Simulation summary

formula & symmetry & case & functional & remark & result & lab value \\
\hline
TaNbPt & Fmmm & - & DFT (PBEsol) & - & density of states within about 0.2 eV of the Fermi energy 0.841 states/eV per atom; G_VRH 100.5 GPa; polycrystalline Young's modulus (Hill) 264.6 GPa; Hill-averaged Poisson ratio 0.317; longitudinal acoustic velocity (polycrystalline average) 5.000 km/s; vt (polycrystal) 2.589 km/s & - \\
GaNi3 & I4/mmm, tetragonal & ε_[110] = -1.5%, uniaxial & r²SCAN+rVV10+SOC & doubtful: the average over energy may be far from the value at the Fermi level itself, and can even change the other way & density of states within about 0.2 eV of the Fermi energy 1.316 states/eV per atom & - \\
Ru8Mo & I4/mmm, tetragonal & - & r2SCAN meta-GGA & - & atomic volume 13.8 Å³ per atom & - \\
brannerite-type ZnV2O6 & C2/m & -1.5% biaxial strain in the (010) plane & vdW-DF-C09 & - & computed electronic band gap 2.17 eV & unstrained ZnV2O6 (C2/m): band gap 2.09 eV (powder, diffuse reflectance) \\
VTlAgF6 & F-43m, cubic & -3% (111) biaxial strain & DFT (PBEsol) & - & magnetization M 0.11 μB per atom & - \\
V2NbCr3N6 & P3m1, trigonal & - & PET-OMat-S (machine-learned potential) & - & formation energy from the elements -0.71 eV per atom & - \\
Li4Sr4As3P & Pm & at 3 GPa & BEEF-vdW & - & computed electronic band gap 1.14 eV & - \\
hexagonal zinc telluride & P6_3mc, hexagonal & - & r2SCAN meta-GGA & - & electron effective mass 0.11 m₀ & ZnTe (F-43m): electron mass 0.12 m_e (weighted average over directions) \\
ordered SnSe0.5Te0.5 & Pmn2_1, orthorhombic & ε_[100] = +2.4%, uniaxial & GW (G₀W₀@HSE06) & - & computed electronic band gap 0.86 eV & - \\
BiLiO2 & P4/nmm, tetragonal & - & MACE-MPA-0+D3(BJ) (machine-learned potential) & - & formation energy from the elements -1.67 eV per atom & - \\
Ni2Ca5Sr3S12 & R32, rhombohedral & -2.4% (11-20) biaxial strain & r²SCANh & - & computed electronic band gap 0.91 eV & - \\
demicheleite-(Br) (BiSBr) & Pnma & - & PBEsol+D3(BJ) & doubtful & harmonic mean of the directional hole effective masses 0.848 m₀ & - \\
Pb4CaSrO10 & P1, triclinic & - & DFT (PBEsol) & - & atomic volume 15.1 Å³ per atom & - \\
CaBe2Ge2-type Ir2YSi2 & - & ε_[001] = -2.4%, uniaxial & DFT (PBEsol) & - & density of states within about 0.2 eV of the Fermi energy 0.474 states/eV per atom; strain-induced change in total energy 5.711 meV atom⁻¹; uniaxial stress σ (positive in tension) -4.687 GPa & - \\
C11H15CuCl2N2O2 & P1, triclinic & pressure: 1 GPa & rVV10 & doubtful: the cell isn't fully relaxed & atomic volume 9.2 Å³ per atom & - \\
ordered Ba0.75Ca0.25S & P4/mmm, tetragonal & - & r2SCAN meta-GGA & - & atomic volume 30.9 Å³ per atom & - \\
Cu5Mn3 & P2/m, monoclinic & - & r2SCAN meta-GGA & - & magnetization M 0.00 μB per atom & - \\
Al3Pt2Nb & P4/mmm, tetragonal & - & DFT (PBEsol) & - & stiffness matrix element C33 234.2 GPa; stiffness matrix element C44 93.24 GPa; Hill-averaged Poisson ratio 0.359; longitudinal acoustic velocity (polycrystalline average) 4.986 km/s; vt (polycrystal) 2.340 km/s; ΘD (elastic) 318.1 K & - \\
NiMn2W & P4/mmm, tetragonal & - & DFT (PBEsol) & - & compression modulus 277 GPa & - \\
C10H4N4S4 & P21/c & at 2 GPa & rVV10 & - & atomic volume 11.6 Å³ per atom & C10H4N4S4 (P21/c) at ambient pressure: volume 13.06 Å³/atom (291 K, diffraction) \\
HgNa & R-3m, rhombohedral & pressure: 4 GPa & DFT (PBEsol) & doubtful: the average over energy may be far from the value at the Fermi level itself, and can even change the other way & density of states within about 0.4 eV of the Fermi energy 0.339 states/eV per atom & - \\
Sr6SnO8 & Fm-3m & - & HSE06 hybrid DFT & - & computed smallest valence-to-conduction band gap at the same k-point 4.038 eV; harmonic mean of the directional hole effective masses 1.255 m₀ & - \\
Mn2HfWO8 & Cmmm & - & DFT (PBEsol) & - & compression modulus 152 GPa & - \\
Pd5ScAs & P4/mmm, tetragonal & - & MACE-MPA-0 (machine-learned potential) & without LO-TO splitting & highest optical phonon frequency at Γ 213 cm-1 & - \\
W5VTa4 & P4/mmm, tetragonal & - & r2SCAN meta-GGA & - & density of states within about 0.2 eV of the Fermi energy 0.724 states/eV per atom & - \\
NiMo3W2 & Pmmm, orthorhombic & - & r²SCAN-L & - & computed electronic band gap 0.00 eV & - \\
Ni4SrBa3O8 & Imm2, orthorhombic & ε_[001] = +1%, uniaxial & r2SCAN meta-GGA & - & maximum first-shell O–neighbour separation r_max 1.889 angstrom; average transverse strain -0.331 % & - \\
1T-tin(IV) selenide & - & - & LMBJ & - & computed electronic band gap 1.23 eV & band gap 1.0 eV \\
boron nitride (BN) & P-6m2, hexagonal & ε_[1-100] = +3%, uniaxial & GFN1-xTB (tight binding) & - & atomic volume 9.4 Å³ per atom & unstrained BN (F-43m): volume 5.91 Å³/atom (diffraction) \\
AlGa6P3As4 & Imm2, orthorhombic & - & PBEsol0 & - & computed electronic band gap 2.53 eV & - \\
hcp Al & P63/mmc & - & EAM (force field) & - & G_VRH 24.47 GPa; polycrystalline Young's modulus (Hill) 66.71 GPa; stiffness matrix element C11 129.2 GPa; stiffness matrix element C12 70.36 GPa; stiffness matrix element C13 53.00 GPa; stiffness matrix element C33 123.6 GPa & Al (Fm-3m): shear modulus 26 GPa (bulk), Young's modulus 68 GPa (wrought/cast) \\
SnZnPb2Se2S2 & Pm, monoclinic & - & HSE06 hybrid DFT & doubtful: it includes the strain energy of another functional's geometry & formation energy from the elements -0.49 eV per atom & - \\